{"formula": "MnNiP2O8", "sg": "P21/m", "xc": "PBE+U", "largest spin moment on one atom [μB]": 3.410}
{"formula": "Sr2Fe2OS2F2", "sg": "I4/mmm", "case": "spins alternating (101) planes", "measured": "Sr2Fe2OS2F2 (I4/mmm): ordered moment = 3.3 μB (for Fe, give or take 0.1, taking the structure to be a non-collinear two-k one, at 12 to 20 K, by neutron diffraction, on a powder)", "xc": "LAK", "largest spin moment on one atom [μB]": 3.512}